- LaPt₂Si₂ (P4/nmm), ISPIN = 1: PBE shear modulus μ 50 GPa, modulus of elasticity 135 GPa
- ZrOsB (P6̄2m): r2SCAN shear modulus μ 166 GPa, modulus of elasticity 411 GPa
- La₂ThI₂Br₅ (I4/mmm): r2SCAN+U shear modulus μ 18.7 GPa, modulus of elasticity 48.8 GPa
- KBaNb2O6 (Fm-3m): r2SCAN shear modulus μ 114 GPa, modulus of elasticity 285 GPa
- MoCo₂B₄ (Immm): r2SCAN shear modulus μ 198 GPa, modulus of elasticity 494 GPa [lab value: Young's modulus = 420 GPa (nanoindentation)]
- GdPtAl₂ (Cmcm): r2SCAN shear modulus μ 55 GPa, modulus of elasticity 139 GPa
- Ta₅W₄Sn (R3̄m): r2SCAN shear modulus μ 83 GPa, modulus of elasticity 223 GPa
- Nd2FeOs3B4 (C2), no spin: PBE shear modulus μ 60 GPa, modulus of elasticity 162 GPa
- Gd₃MgAu₄ (Im3̄m): r2SCAN+rVV10 shear modulus μ 29 GPa, modulus of elasticity 79 GPa
- Sr₂CdGe (Fm3̄m): r2SCAN shear modulus μ 26 GPa, modulus of elasticity 63 GPa
- Nb₃PtB₄ (Pmmm), ISPIN = 1: PBE shear modulus μ 140 GPa, modulus of elasticity 357 GPa
- TlAgHgTeSe (Pnma), no spin: r2SCAN+rVV10 shear modulus μ 12.9 GPa, modulus of elasticity 34.9 GPa
- KSiON (Pca2₁): r2SCAN shear modulus μ 48 GPa, modulus of elasticity 123 GPa
- LaNi₂Si (R3̄m): PBE shear modulus μ 28 GPa, modulus of elasticity 76 GPa
- Rb₃Mg₄Sb₅O₁₈ (P321): r2SCAN+rVV10 shear modulus μ 27 GPa, modulus of elasticity 69 GPa
- Ti₄NiCu (P4/mmm): r2SCAN shear modulus μ 59.2 GPa, modulus of elasticity 156 GPa
- scheelite lithium holmium fluoride: r2SCAN+rVV10 shear modulus μ 35 GPa, modulus of elasticity 93 GPa
- zinc cyanamide (Fdd2): r2SCAN+rVV10 shear modulus μ 26 GPa, modulus of elasticity 69.9 GPa
- LaZnSb₂ (P4/nmm): r2SCAN+rVV10 shear modulus μ 21 GPa, modulus of elasticity 56 GPa
- MoRuP (P-62m): r2SCAN shear modulus μ 121 GPa, modulus of elasticity 315 GPa
- UPS (P4/nmm): r2SCAN+rVV10 shear modulus μ 62 GPa, modulus of elasticity 154 GPa
- Ba₂VMoO₆ (Fm3̄m): r2SCAN shear modulus μ 101 GPa, modulus of elasticity 247 GPa
- Tl₅Se₂Br (I4/mcm): r2SCAN shear modulus μ 11 GPa, modulus of elasticity 29 GPa
- NaAuSe (Cmcm): r2SCAN shear modulus μ 6.8 GPa, modulus of elasticity 18 GPa
- Tl2PbSnS4 (Cc): r2SCAN+rVV10 shear modulus μ 10 GPa, modulus of elasticity 28 GPa
- ZrOsGa (P6̄2m): PBE shear modulus μ 60 GPa, modulus of elasticity 161 GPa
- CsCl-type VRu: r2SCAN shear modulus μ 100 GPa, modulus of elasticity 264 GPa
- LiScPb (P63/mmc): r2SCAN shear modulus μ 47 GPa, modulus of elasticity 111 GPa
- TbCoH₃ (Pm3̄m): PBE shear modulus μ 37 GPa, modulus of elasticity 101 GPa
- ErCrB4 (Cmmm): PBE shear modulus μ 208.1 GPa, modulus of elasticity 472 GPa
- VMn₂Sb₃ (P6₃/mcm): r2SCAN shear modulus μ 34 GPa, modulus of elasticity 88 GPa
- ZrNi₂Zn₃ (P6/mmm): r2SCAN shear modulus μ 43 GPa, modulus of elasticity 118 GPa